Computed values

compound & symmetry & method & result & observed \\
\hline
Cu2In2TeS3 & No. 5 & HSE & cell volume per atom 23.6 Å^3/atom & - \\
La2Co2Cl & No. 187 & r²SCAN & shear modulus G 20 GPa; E-modulus 54 GPa & - \\
HgAuS & No. 12 & r²SCAN & net spin moment 0.00 Bohr magnetons per atom & - \\
ordered Cd0.25Zn0.75S & No. 31 & HSE & calculated Eg^dir 2.96 eV; theoretical density 4.27 g/cm3; decomposition energy (negative if stable) 8 meV atom⁻¹ & Cd0.25Zn0.75S (alloy, P63mc): band gap 3.2 eV (film, optical absorption) \\
LiZrSe2 & P-3m1 & r2SCAN+rVV10 & plasma energy along the a direction 4.83 eV; ħω_p,b 4.83 eV; plasma frequency along the c axis 1.80 eV; ħω_p (largest principal component) 4.83 eV & - \\
GaSiO3 & No. 162 & r²SCAN & theoretical density 4.22 g/cm3; decomposition energy (negative if stable) 234 meV atom⁻¹; cohesive energy per atom 5.49 eV atom⁻¹ & - \\
Ti4N3 & No. 221 & r²SCAN & net spin moment 0.17 Bohr magnetons per atom & - \\
NiAs2O4 (110) surface & No. 135 & r²SCAN & γ_surf 0.36 J m⁻² & - \\